| crystal | space group | case | functional | calculated band gap E_g [eV] | experimental value |
|---|---|---|---|---|---|
| Sr2Sb2S5 | Pca21 | - | HSE06 hybrid DFT | 1.8 | - |
| β-beryllia | - | - | r2SCAN meta-GGA | 8.1 | BeO (wurtzite, P63mc): band gap 10.6 eV |
| Pb4Bi2Se7 | C2/m | - | HSE06 hybrid DFT | 0.5 | - |
| Sr2Bi2O2Te3 | C2/m | - | HSE06+D3 | 1.1 | - |
| spinel cadmium thioaluminate | - | - | HSE06 hybrid DFT | 3.5 | CdAl2S4 (tetragonal, I-4): band gap 4.2 eV (approximate) |
| Li3CoFe2O6 | C2/m | - | HSE06 hybrid DFT | 3.2 | - |
| Bi2Sn3Te2S4 | R-3m | - | HSE06 hybrid DFT | 0.3 | - |
| Na4ZrSe4 | P42/nmc | - | HSE06 hybrid DFT | 3.2 | - |
| Sr3Fe2(SeO3)6 | R-3c | - | r2SCAN+U | 2.6 | - |
| SbTe7S16 | R-3m | - | HSE06+D3 | 0.0 | - |
| monoclinic germanium arsenide | - | - | HSE06 hybrid DFT | 0.9 | band gap 0.8 eV (monoclinic layered, single crystal, 77 K, scanning tunnelling spectroscopy) |
| arsenopyrite-type FeAsTe | - | start: r²SCAN | GW (G0W0@r2SCAN) | 1.0 | - |
| K2AgTaS4 | Fddd | - | G0W0 with spin-orbit coupling | 4.1 | - |
| Ni7InS16 | R-3 | - | HSE06 hybrid DFT | 0.0 | - |
| Rb2K2OBr2 | I4/mmm | - | HSE06 hybrid DFT | 2.1 | - |
| MnW17Se36 | Amm2 | - | HSE06+D3 | 0.6 | - |